Calculated properties

Task: estimate the HSE06 result for α-NaFeO2-type SrHfN2 (R-3m).
Answer: calculated energy band gap 1.18 eV

Q: What does r2SCAN give for orthorhombic GaPt5Mn2 (041) (Pbam)?
A: The vacuum work function is 5.04 eV.

Task: estimate the r2SCAN result for Fe2Co3Si (P-3m1).
Answer: incompressibility 213 GPa

Q: What does r2SCAN give for tetragonal Bi8Cu3Pr4 (100) (P-42m)?
A: The vacuum work function is 3.97 eV.

Task: estimate the r²SCAN+U result for triclinic Mo2MgLa4O12 (P-1).
Answer: E_form -3.15 eV atom⁻¹

Task: estimate the r2SCAN result for an isolated S impurity in monoclinic V2Zr2C3 (C2/m).
Answer: ΔH_sol(S on C site) -1.32 eV, heat of solution of sulfur on the carbon sublattice at the solubility limit 2.21 eV and change in supercell volume on replacing one carbon atom with sulfur 9.8 Å^3

Q: What does r²SCAN, quasi-harmonic to first order give for hexagonal Hf3AlN2 (P6_3/mmc)?
A: The r²SCAN orientation-averaged coefficient of linear thermal expansion at 300 K is 7.1 10⁻⁶/K, the mean linear CTE (300–1000 K, r2SCAN) is 8.0 10⁻⁶/K, the Grüneisen γ (300 K, r²SCAN) is 1.64 and the thermal pressure coefficient αK_T at 300 K calculated with r²SCAN is 3.99 MPa/K.

Task: estimate the r2SCAN result for orthorhombic Zn3Hf (Cmcm).
Answer: calculated energy band gap 0.00 eV

Task: estimate the r2SCAN result for hexagonal Pd7B3 (21-30) (P6_3mc).
Answer: vacuum work function 4.77 eV

Task: estimate the r2SCAN result for tetragonal Pd5ZrSi (P4/mmm) (remark: −0.76 eV on another face).
Answer: ΔE_H* (r2SCAN) -0.41 eV

Task: estimate the r²SCAN+rVV10 result for rhombohedral Al31IrSb8As24 (R3m).
Answer: net magnetization 0.00 μB per atom

Q: What does r2SCAN give for the (110) surface of L12 Mn3Ge (Pm-3m)?
A: The surface energy γ is 1.61 J/m2.

Task: estimate the r2SCAN result for mullite-type Ga4Bi2O9.
Answer: volumetric mass density 7.14 g/cm^3, signed distance to the hull of all other phases (positive above) -21 meV atom⁻¹ and energy of cohesion 4.61 eV atom⁻¹

Q: What does r2SCAN give for tetragonal Al4Fe5 (I4/mmm)?
A: The elastic shear modulus is 62 GPa and the Young's modulus of elasticity is 161 GPa.

Task: estimate the HSE06 result for β-Ga2Se3 (Cc).
Answer: calculated lowest direct bandgap 2.11 eV
Experiment gives it a band gap of 1.98 eV (β, 300 K, electrical).

Q: What does r²SCAN+rVV10, averaged at 300 K give for ScAlCO (R-3m)?
A: The ⟨mh*⟩ is 0.57 m₀.

Q: What does r2SCAN give for monoclinic Sc3TeSe (10-1) (P2_1/m)?
A: The surface energy γ is 0.67 J/m2.

Q: What does r2SCAN give for hexagonal AlPtU (P-62m)?
A: The maximum local magnetic moment is 2.16 Bohr magnetons, the magnetisation μ0M is 0.00 T, the modulus of the electron spin polarization P(EF) is 0.00 % and the ferromagnetic stabilization energy relative to the lowest competing magnetic order is -5 meV per magnetic atom.
Experimentally, it has an ordered moment of 1.18 μB (for U, 2 K, polarised neutron diffraction in 9.6 T) and a saturation moment per atom of 0.46 μB (magnetisation along the easy c axis).

Task: estimate the revTPSS result for SrZnBi2 (I4/mmm).
Answer: volumetric mass density 8.29 g/cm^3 and density of states at the Fermi level 0.27 per eV per atom

Q: What does r2SCAN give for Hf2Nb2Rh (I4/mmm)?
A: The resistivity × mean free path (ρλ) is 9.2 10⁻¹⁶ Ω m², the resistivity times electron mean free path along the axis where the product is smallest is 7.1 10⁻¹⁶ Ω m², the worst-axis ρλ product is 22.7 10⁻¹⁶ Ω m² and the current spin polarization P (majority minus minority) is 0.00 %.

Task: estimate the r2SCAN result for rhombohedral Ru5Nb2Si3 (R-3m).
Answer: net magnetization 0.00 μB per atom

Q: What does r²SCAN, against HSE06's band edges give for the point defect Co(i) in tetragonal BeCN2 (I-4m2)?
A: The donor ionization energy is 2.92 eV, the energy of the defect's acceptor level (E_VBM = 0) is 2.97 eV and the depth of the deepest CTL from the closest band edge is 2.09 eV.

Task: estimate the r2SCAN result for the (021) surface of LaRuSn2 (Cmcm).
Answer: vacuum work function 3.45 eV

Task: estimate the PBEsol result for orthorhombic Y2Si (011) (Cmcm).
Answer: surface energy γ 1.11 J/m2